First-principles data

TiCu3 [P4/nmm]; r²SCAN; formation energy: 0.0 eV/atom
LiCa4B3N6 [Im-3m, cubic]; r²SCAN; formation energy: -1.3 eV/atom
Zr2PSe2 [R-3m, rhombohedral]; r²SCAN+rVV10; formation energy: -1.6 eV/atom
Sr2BeO3 [C2/c, monoclinic]; r²SCAN; formation energy: -2.9 eV/atom
β-Ga2Se3 [Cc]; rev-vdW-DF2; formation energy: -0.6 eV/atom [experimental value: Ga2Se3 (cubic, F-43m): formation enthalpy = -408.8 kJ/mol (298 K)]
AgZnGaTe3 [I-42d, tetragonal]; r²SCAN; formation energy: -0.4 eV/atom
magnesium hexafluorostannate (MgSnF6) [Fm-3m, cubic]; r²SCAN; formation energy: -3.2 eV/atom
Pt8Cu [I4/mmm, tetragonal]; r²SCAN; formation energy: -0.1 eV/atom
Na2ZrI6 [R-3, rhombohedral]; r²SCAN+rVV10; formation energy: -1.2 eV/atom
Ag2InBSe4 [I-4, tetragonal]; r²SCAN; formation energy: -0.3 eV/atom
Hf7Pd16AgSn8 [Fm-3m, cubic]; r²SCAN; formation energy: -0.7 eV/atom
W5Si3-type Cr5Si3, non-spin-polarized; r²SCAN; formation energy: -0.1 eV/atom [experimental value: Cr5Si3 (I4/mcm): formation enthalpy = -0.36223 eV/atom (298.15 K)]
Ca3Bi2Ge3O12 [Ia-3d, cubic]; r²SCAN; formation energy: -2.2 eV/atom
Ti16Sn8O47Se [Cm, monoclinic]; r²SCANh; formation energy: -2.7 eV/atom
In2Se5 [C2, monoclinic]; r²SCAN+rVV10; formation energy: -0.4 eV/atom
zirconium dialuminide (ZrAl2) [Fd-3m, cubic]; r²SCAN; formation energy: -0.6 eV/atom [experimental value: ZrAl2 (P63/mmc): formation enthalpy = -162 kJ/mol (Knudsen effusion)]
K2CdSnTe4 [I-42m]; r²SCAN; formation energy: -0.8 eV/atom
Ba2Ag2Sn [Immm]; r²SCAN; formation energy: -0.5 eV/atom
AgCuHgSnSe4 [I-4, tetragonal]; r²SCANh; formation energy: -0.3 eV/atom
Sc7VB16 [P6/mmm]; r²SCAN; formation energy: -0.9 eV/atom
Nd3AlSe6 [Cmc21, orthorhombic]; r²SCAN+rVV10; formation energy: -1.9 eV/atom
NiAl2S4 [P-3m1, trigonal]; r²SCAN+rVV10; formation energy: -1.0 eV/atom
Ba7Bi3O2 [I4/mmm]; r²SCAN; formation energy: -1.7 eV/atom
Ca3InP3 [Pnma, orthorhombic]; r²SCAN; formation energy: -1.2 eV/atom
YRhCd2 [Cmcm, orthorhombic]; r²SCAN; formation energy: -0.5 eV/atom
CuPtPS2 [Cmc21, orthorhombic]; r²SCAN; formation energy: -0.5 eV/atom
Zr7Ta8CuC16 [P-1, triclinic]; r²SCAN; formation energy: -0.7 eV/atom
BiIn31O48 [R3, rhombohedral]; r²SCANh; formation energy: -1.8 eV/atom
Bi4InTe7 [P-3m1, trigonal]; r²SCAN+rVV10; formation energy: -0.3 eV/atom
LuAsTe [Pnma, orthorhombic]; r²SCAN; formation energy: -1.2 eV/atom
Hf24MnGe15 [Imm2, orthorhombic]; r²SCAN; formation energy: -0.7 eV/atom
Mg2Au3 [I4/mmm, tetragonal]; r²SCAN; formation energy: -0.5 eV/atom